{"compound": "NdNi₂Al₅", "space_group": "Immm", "method": "DFT-PBEsol", "density [g/cm³]": 5.001, "mean distance to the nearest neighbour [Å]": 2.435, "lattice constant a [Å]": 3.953, "lattice constant b [Å]": 6.949, "lattice constant c [Å]": 9.588, "mean distance from the Nd site to its 18 nearest neighbours [Å]": 3.345, "observed": "a = 3.979 Å (polycrystal, powder XRD, on the paper's own axes)"}
{"compound": "C₂H₆Cd", "space_group": "P2₁/c", "method": "r²SCAN+D3(BJ)", "density [g/cm³]": 2.593, "mean distance to the nearest neighbour [Å]": 1.207, "lattice constant a [Å]": 3.824, "lattice constant b [Å]": 7.121, "β of the conventional cell [°]": 117.0, "mean distance from the Cd site to its 2 nearest neighbours [Å]": 2.128, "observed": "a = 7.483 Å (single crystal, 150 K, single-crystal X-ray diffraction, on the paper's own axes)"}